At the GGA-PBEsol level, tantalum incorporated on the titanium sublattice (Ta_Ti) in Ti₂CuZnSi₄ (titanium copper zinc silicide) (P4̄m2, #115) (x_Ta = 25%) shows a length of lattice vector a of 3.573 Å, a unit-cell parameter c of 8.574 Å, an avg. dopant–NN distance (12 neighbors) of 2.752 Å and an atomic volume change ΔΩ/Ω0 of 0.796 %. At the GGA-PBE level, RuNiAl₂ intermetallic (P4/mmm, #123) shows a length of lattice vector a of 3.003 Å and a unit-cell parameter c of 5.726 Å. According to GGA-PBE, ordered W₀.₁₂₅Mo₀.₈₇₅N (P6̄m2, #187) has a length of lattice vector a of 2.862 Å and a unit-cell parameter c of 22.86 Å. According to GGA-PBE, ordered AlP₀.₈As₀.₂ (R3m, #160) has a length of lattice vector a of 3.925 Å and a unit-cell parameter c of 48.07 Å. At the GGA-PBEsol level, Na₂GeO₃ (Cmc2₁, #36) shows a length of lattice vector a of 10.88 Å, a length of lattice vector b of 6.262 Å and a unit-cell parameter c of 4.911 Å. In experiments on it, a = 10.85, b = 6.21, c = 4.91 Å (diffraction, on the paper's own axes). According to r²SCAN, Y substituting for Zr (site 1 of 2) in HfZr3O8 (I-42m) (1 in 12) has a length of lattice vector a of 5.108 Å, a unit-cell parameter c of 10.45 Å, an avg. dopant–NN distance (4 neighbors) of 2.249 Å and an atomic volume change ΔΩ/Ω0 of 1.016 %. At the GGA-PBE level, niobium incorporated on the titanium sublattice (Nb_Ti) (site 1 of 2) in ordered Hf₀.₂₅Ti₀.₇₅O₂ (Cmmm, #65) (sublattice concentration 1/6) shows a length of lattice vector a of 6.685 Å, a length of lattice vector b of 6.688 Å, a unit-cell parameter c of 6.129 Å, an avg. dopant–NN distance (6 neighbors) of 2.000 Å and an atomic volume change ΔΩ/Ω0 of 1.629 %. According to GGA-PBEsol, S substituting for Cl (8-fold site) in Cs6OCl4 (R-3c) (1 in 16) has a length of lattice vector a of 13.12 Å, a unit-cell parameter c of 16.46 Å, an avg. dopant–NN distance (8 neighbors) of 3.511 Å and an atomic volume change ΔΩ/Ω0 of -0.324 %.